Cr3Si-type Nb3Rh: calculated and measured properties

Lattice constant a
- calculated, PBEsol: 5.105 Å
- calculated, r2SCAN: 5.148 Å
- calculated, PBE: 5.16 Å
- measured: 5.115 Å (A15, quenched from 1000 C, X-ray diffraction)
- measured: 5.132 Å
- measured: 5.12 Å (A15)
- measured: 5.137 Å (A15)

Band gap
- calculated, LDA: 0.00 eV
- calculated, rVV10: 0.00 eV
- calculated, PBEsol: 0.00 eV
- calculated, PW91: 0.00 eV
- calculated, AM05: 0.00 eV
- calculated, GW (G₀W₀@PBEsol): 0.00 eV
- calculated, HSE06: 0.00 eV
- calculated, r2SCAN: 0.00 eV
- calculated, HSE12+SOC: 0.00 eV
- calculated, SG4: 0.00 eV
- calculated, vdW-DF2: 0.00 eV
- calculated, PBE: 0.00 eV
- calculated, vdW-DF3-opt1: 0.00 eV
- calculated, optPBE-vdW: 0.00 eV
- measured: 0 eV (A15, a metal, no gap)

Volume
- calculated, SCAN+rVV10: 16.8 Å³/atom
- calculated, BEEF-vdW: 17.3 Å³/atom
- calculated, r2SCAN-L: 17.18 Å³/atom
- calculated, optPBE-vdW: 17.28 Å³/atom
- calculated, PBE: 17.2 Å³/atom
- calculated, HSE06: 16.82 Å³/atom
- calculated, PET-OMAD-S (machine-learned potential): 16.68 Å³/atom
- calculated, vdW-DF3-opt1: 16.77 Å³/atom
- calculated, LDA: 16.34 Å³/atom
- calculated, r2SCAN: 17.05 Å³/atom
- calculated, PBEsol: 16.63 Å³/atom
- calculated, HSE12s: 16.64 Å³/atom
- calculated, OFR2: 16.75 Å³/atom
- calculated, PET-MAD-S 1.6 (machine-learned potential): 16.99 Å³/atom
- measured: 16.73 Å³/atom (diffraction)

Superconducting temperature
- calculated, r2SCAN: 0.54 K
- calculated, r2SCAN, by Allen and Dynes formula: 0.6 K
- calculated, r2SCAN, by McMillan's formula: 0.59 K
- measured: 2.64 K (A15)
- measured: 2.6 K (A15, highest reported, composition may deviate from 3:1)